IrO2, two-dimensional (2D) nanosheet by DFT-PBEsol => DOS within ~0.2 eV of EF 0.839 states/eV per atom, average in-plane Young's modulus of the sheet 135.4 N/m
ordered Zn0.25Cd0.75O (space group P-43m), +2.25% uniaxial strain parallel to [001] by hybrid DFT (HSE06) => computed direct band gap 1.190 eV; vs experiment: unstrained Zn0.25Cd0.75O (alloy, Fm-3m): optical gap = 2.8 eV